Crystal, Space group, Method, V/N [A^3/atom], experiment
CuNaSe, P4/nmm, SevenNet-l3i5 (machine-learned potential), 19.2, volume = 19.11 Å³/atom (diffraction)
Na2Li2TaNb3O12, R3, MACE-MPA-0 (machine-learned potential), 11.9, -
LaTaO4 (lanthanum orthotantalate), I-4m2, MACE-MPA-0 (machine-learned potential), 16.4, LaTaO4 (Cmc21): volume = 13.61 Å³/atom (diffraction)
FeAl3Co4, Im-3m, PBE, 11.6, -
LiNa3Br3Cl, R3m, PET-OMat-S (machine-learned potential), 31.9, -
PtCoSi2, Pmc2_1, PBEsol, 13.1, -
Ga2InAl5N6As2, Imm2, PET-OMat-S (machine-learned potential), 14.1, -
ZrSi2N4, P2_1/m, PET-MAD-S 1.6+D3(BJ) (machine-learned potential), 12.3, -
L12 Ni3Cu, -, PBEsol, 10.6, -
Co3Ti3Si2Ge, P-6, PBEsol, 12.8, -
RuCoIrNiSi8, P2/m, PET-OMat-S (machine-learned potential), 14.3, -
YKS2, R-3m, PBEsol, 25.1, "volume = 25.54 Å³/atom (293 K, diffraction)"
TaZr3C4, Pm-3m, MACE-MPA-0 (machine-learned potential), 12.6, -
VNbAg2K4S8, F222, r2SCAN, 27.1, -
Hg3CdSe2Te2, Cmm2, PBE, 33.6, -
Ga2AlBNP3, Pm, PBEsol, 15.5, -